{"compound": "HfNbNi2", "space_group": "P4/mmm", "system": "at 3 GPa", "method": "DFT-PBEsol", "lattice parameter a [Å]": 3.037, "unit-cell edge length c [Å]": 6.265, "mass density [g/cc]": 11.17, "mean nearest-neighbour (NN) spacing [Å]": 2.648, "distance from nickel to the closest atom in its first coordination shell [Å]": 2.638, "distance from Ni to its farthest first-shell neighbor [Å]": 3.201}
{"compound": "Ca2FeO6Tl2", "space_group": "Cmce", "method": "PBE+U", "lattice parameter a [Å]": 5.391, "unit-cell edge length b [Å]": 20.56, "unit-cell edge length c [Å]": 5.755}
{"compound": "Cd2Co4Sm", "space_group": "Fmmm", "method": "DFT-PBE", "lattice parameter a [Å]": 7.882, "unit-cell edge length b [Å]": 11.03, "unit-cell edge length c [Å]": 11.12}
{"compound": "CoNi2Si6", "space_group": "Immm", "system": "under 2.5 GPa pressure", "method": "DFT-r2SCAN", "lattice parameter a [Å]": 3.758, "unit-cell edge length b [Å]": 5.323, "unit-cell edge length c [Å]": 11.26, "mass density [g/cc]": 5.083, "mean nearest-neighbour (NN) spacing [Å]": 2.290}
{"compound": "ordered CuGa0.5Al0.5O2", "space_group": "P2/m", "method": "DFT-PBE", "lattice parameter a [Å]": 5.124, "unit-cell edge length b [Å]": 2.949, "unit-cell edge length c [Å]": 5.990, "mass density [g/cc]": 5.507, "mean nearest-neighbour (NN) spacing [Å]": 1.900, "angle β between the conventional lattice vectors a and c [deg]": 106.5}
{"compound": "CGe4Si5", "space_group": "R3m", "system": "uniaxial [0001] strain of -2%", "method": "DFT-r2SCAN", "lattice parameter a [Å]": 3.789, "unit-cell edge length c [Å]": 45.44, "mass density [g/cc]": 3.906, "mean nearest-neighbour (NN) spacing [Å]": 2.239, "distance from carbon to the closest atom in its first coordination shell [Å]": 1.886, "distance from C to its farthest first-shell neighbor [Å]": 1.886}
{"compound": "HfTiO2", "space_group": "P-6", "method": "DFT-PBE", "lattice parameter a [Å]": 5.134, "unit-cell edge length c [Å]": 6.110, "mass density [g/cc]": 9.227, "mean nearest-neighbour (NN) spacing [Å]": 2.100}
{"compound": "simple cubic silicon", "method": "DFT-PBEsol", "lattice parameter a [Å]": 2.512, "mass density [g/cc]": 2.941, "mean nearest-neighbour (NN) spacing [Å]": 2.512, "minimum Si–neighbor distance d_min [Å]": 2.512, "lab value": "Si (Fd-3m): density = 2.33 g/cm³ (bulk)"}
{"compound": "lithium hexafluorozirconate", "space_group": "P-31m", "system": "biaxially strained by -1% in the (0001) plane", "method": "DFT-PBEsol", "lattice parameter a [Å]": 4.923, "unit-cell edge length c [Å]": 4.672, "mass density [g/cc]": 3.710, "mean nearest-neighbour (NN) spacing [Å]": 2.007, "distance from fluorine to the closest atom in its first coordination shell [Å]": 2.005, "distance from F to its farthest first-shell neighbor [Å]": 2.017, "lab value": "unstrained Li2ZrF6 (P-31m): a = 4.98, c = 4.66 Å (diffraction)"}
{"compound": "BRe3", "space_group": "Cmcm", "method": "DFT-PBE", "lattice parameter a [Å]": 2.902, "unit-cell edge length b [Å]": 9.390, "unit-cell edge length c [Å]": 7.336, "mass density [g/cc]": 18.92, "mean nearest-neighbour (NN) spacing [Å]": 2.234, "distance from rhenium to the closest atom in its first coordination shell [Å]": 2.219, "lab value": "a = 2.89, b = 9.313, c = 7.258 Å (diffraction, on the paper's own axes), density = 19.4 g/cm³"}
{"compound": "ordered Zr0.75Ti0.25Si", "space_group": "Pm", "system": "uniaxial [010] strain of -2%", "method": "DFT-r2SCAN", "lattice parameter a [Å]": 5.264, "unit-cell edge length b [Å]": 3.679, "unit-cell edge length c [Å]": 6.959, "mass density [g/cc]": 5.347, "mean nearest-neighbour (NN) spacing [Å]": 2.554, "distance from silicon to the closest atom in its first coordination shell [Å]": 2.414}
{"compound": "Eu4Co3Ga16", "space_group": "P4/mmm", "method": "PBE+U", "lattice parameter a [Å]": 6.142, "unit-cell edge length c [Å]": 11.40}
{"compound": "C49 titanium disilicide", "space_group": "Cmcm", "method": "DFT-PBE", "lattice parameter a [Å]": 3.551, "unit-cell edge length b [Å]": 13.58, "unit-cell edge length c [Å]": 3.582, "mass density [g/cc]": 4.001, "mean nearest-neighbour (NN) spacing [Å]": 2.507, "distance from titanium to the closest atom in its first coordination shell [Å]": 2.591, "lab value": "density = 3.85 g/cm³ (C49, X-ray); TiSi2 (Cmcm): a = 3.55, b = 13.49, c = 3.55 Å (film, X-ray diffraction, on the paper's own axes)"}
{"compound": "AlGa2P3", "space_group": "P3m1", "method": "DFT-PBEsol", "lattice parameter a [Å]": 3.853, "unit-cell edge length c [Å]": 9.434, "mass density [g/cc]": 3.550, "mean nearest-neighbour (NN) spacing [Å]": 2.357, "distance from phosphorus to the closest atom in its first coordination shell [Å]": 2.353, "distance from P to its farthest first-shell neighbor [Å]": 2.366}
{"compound": "Sr3Zr3In2N2", "space_group": "P-4m2", "system": "-1.2% biaxial strain in the (001) plane", "method": "DFT-PBEsol", "lattice parameter a [Å]": 4.717, "unit-cell edge length c [Å]": 9.630, "mass density [g/cc]": 6.154, "mean nearest-neighbour (NN) spacing [Å]": 2.510, "distance from indium to the closest atom in its first coordination shell [Å]": 3.198, "distance from In to its farthest first-shell neighbor [Å]": 3.552}
{"compound": "Au8Ca3", "space_group": "Im-3m", "system": "under 4.5 GPa pressure", "method": "DFT-r2SCAN", "lattice parameter a [Å]": 9.756, "mass density [g/cc]": 12.13, "mean nearest-neighbour (NN) spacing [Å]": 2.822, "distance from calcium to the closest atom in its first coordination shell [Å]": 3.054, "distance from Ca to its farthest first-shell neighbor [Å]": 3.465, "relative volume variation [%]": -5.858}